DFT results

- MgGd3AlS7 [P63]: PBE+U average volume per atom 21.6 A^3/atom
- Ge2SbGaTe5 [P3m1], -3% biaxial strain in the (0001) plane: rev-vdW-DF2 average volume per atom 27.5 A^3/atom
- Pt<sub>5</sub>W<sub>2</sub>Ta<sub>3</sub> [P4/mmm, no. 123], -1.5% (001) biaxial strain: PBE+rVV10L average volume per atom 15.7 A^3/atom
- HfSnO4 [Cmmm], +2% uniaxial strain along [100]: PET-MAD-S 1.6 (machine-learned potential) average volume per atom 12.5 A^3/atom
- Si<sub>2</sub>GeO<sub>6</sub> [C222, no. 21], at a pressure of 5 GPa: PBE average volume per atom 14.3 A^3/atom
- Al<sub>3</sub>Cu<sub>2</sub>Ag [P2/m, no. 10]: PET-OMat-S (machine-learned potential) average volume per atom 14.6 A^3/atom
- NiPd<sub>5</sub>Te<sub>6</sub> [P-3m1, no. 164]: PBE average volume per atom 21.5 A^3/atom
- SnSi<sub>4</sub>C<sub>5</sub> [R3m, no. 160]: PET-MAD-S 1.6 (machine-learned potential) average volume per atom 11.5 A^3/atom
- Al<sub>5</sub>As<sub>4</sub>Sb [I-4m2, no. 119], +1% (001) biaxial strain: PBEsol average volume per atom 24.3 A^3/atom
- MgZnO2 [P3m1], -0.75% uniaxial strain along [0001]: rigid-ion Morse (force field) average volume per atom 11.8 A^3/atom
- fluorite-type CuAl<sub>2</sub> [Fm-3m, no. 225], +1.5% (001) biaxial strain: PET-OMat-S (machine-learned potential) average volume per atom 16.3 A^3/atom [experimental value: unstrained CuAl2 (I4/mcm): volume = 14.96 Å³/atom (diffraction)]
- ZnSiO3 [R32], -3% uniaxial strain along [0001]: PBEsol average volume per atom 8.8 A^3/atom [experimental value: unstrained ZnSiO3 (C2/c): volume = 11.05 Å³/atom (diffraction)]
- ThO2 [P42/mnm]: SevenNet-l3i5 (machine-learned potential) average volume per atom 17.6 A^3/atom [experimental value: ThO2 (Fm-3m): volume = 14.63 Å³/atom (diffraction)]
- CdSb [Pbca, no. 61], +0.75% (001) biaxial strain: MACE-MPA-0+D3(BJ) (machine-learned potential) average volume per atom 29.0 A^3/atom [experimental value: unstrained CdSb (Pbca): volume = 28.46 Å³/atom (diffraction)]
- MgGeN<sub>2</sub> [P3m1, no. 156], -2.25% (0001) biaxial strain: MACE-MPA-0+D3(BJ) (machine-learned potential) average volume per atom 11.8 A^3/atom
- C49 ZrSi<sub>2</sub>: SevenNet-l3i5 (machine-learned potential) average volume per atom 16.9 A^3/atom [experimental value: volume = 16.79 Å³/atom (diffraction)]
- CdHgZr2S6 [R32], +1.6% biaxial strain in the (0001) plane: PBEsol average volume per atom 22.3 A^3/atom
- K<sub>2</sub>Cs [P6<sub>3</sub>/mmc, no. 194], -1% (0001) biaxial strain: LDA average volume per atom 72.8 A^3/atom
- Bi<sub>2</sub>Ir [P2<sub>1</sub>/c, no. 14]: r²SCAN average volume per atom 25.1 A^3/atom
- Ir<sub>9</sub>Mo [P-6m2, no. 187]: PET-OMat-S (machine-learned potential) average volume per atom 14.7 A^3/atom
- Sn<sub>3</sub>Cd<sub>3</sub>Ba<sub>2</sub>Li<sub>2</sub> [Cm, no. 8], -0.75% (100) biaxial strain: PET-OMAD-S (machine-learned potential) average volume per atom 26.3 A^3/atom
- IrNiSi [F-43m]: PBE average volume per atom 14.2 A^3/atom
- Zr<sub>2</sub>As<sub>2</sub>S [P6<sub>3</sub>/mmc, no. 194]: PBEsol average volume per atom 21.4 A^3/atom
- GeSn<sub>7</sub> [P-43m, no. 215]: r²SCAN average volume per atom 33.7 A^3/atom